At the PBE+D3(BJ) level, orthorhombic Te2W (Pmn21) (+2% [010] uniaxial strain) shows a density of states within about 0.4 eV of the Fermi level of 0.320 states/eV per atom, an energy relative to the unstrained cell of 4.512 meV/atom and a uniaxial stress, positive in tension of 2.839 GPa.
At the rev-vdW-DF2 level, W3NbS4Te4 (Pm) shows a density of states within about 0.4 eV of the Fermi level of 0.357 states/eV per atom.
According to DFT (r2SCAN), orthorhombic O4TiV (Pmmm) (-1% isotropic strain within the (001) plane) has a density of states within about 0.4 eV of the Fermi level of 0.305 states/eV per atom, a spin polarisation near the Fermi level of 99.52 % and a largest spin moment on one atom of 1.110 μB.
According to PBE+D2, klockmannite CuSe (P63/mmc) has a density of states within about 0.4 eV of the Fermi level of 0.330 states/eV per atom.
At the DFT (PBE) level, tetragonal MnO (I-4m2) (remark: doubtful) shows a density of states within about 0.4 eV of the Fermi level of 0.058 states/eV per atom.
At the r2SCAN+D3(BJ) level, orthorhombic MoS8Ta2Ti (Pmm2) ((010)-plane biaxial strain: +1%, cell clamped out of plane) shows a density of states within about 0.4 eV of the Fermi level of 0.570 states/eV per atom, an energy relative to the unstrained cell of 2.766 meV/atom and a mean in-plane stress, positive in tension of 2.494 GPa.
At the DFT (PBEsol) level, cubic MnPtSb (F-43m) (remark: doubtful) shows a density of states within about 0.4 eV of the Fermi level of 0.271 states/eV per atom.
According to WC, kagome LuMn6Sn6 has a density of states within about 0.4 eV of the Fermi level of 0.585 states/eV per atom, a spin polarisation near the Fermi level of -16.67 % and a largest spin moment on one atom of 2.338 μB. Experimentally, LuMn6Sn6 (P6/mmm) has an ordered moment of 2.15 μB (for Mn, 2 K, neutron diffraction).
At the DFT (LDA) level, trigonal Al2C4Ti3V3 (P-3m1) shows a density of states within about 0.4 eV of the Fermi level of 0.410 states/eV per atom.
According to PBE+D3(BJ), Fe4AsPCl2 (P4mm) (+1% biaxial strain in the (001) plane) has a density of states within about 0.4 eV of the Fermi level of 0.645 states/eV per atom, a spin polarisation near the Fermi level of -8.90 %, a largest spin moment on one atom of 2.311 μB, an energy relative to the unstrained cell of 1.458 meV/atom and a mean in-plane stress, positive in tension of 1.491 GPa.
According to DFT (PBEsol), WPO4 (I41/a) (remark: doubtful) has a density of states within about 0.4 eV of the Fermi level of 0.551 states/eV per atom.
At the DFT (PBE) level, MnNi2O4 (Fd-3m) (remark: not the ground state; doubtful: the cells may be in different spin or electronic states, so their differences needn't come from the stated change) shows a density of states within about 0.4 eV of the Fermi level of 0.580 states/eV per atom.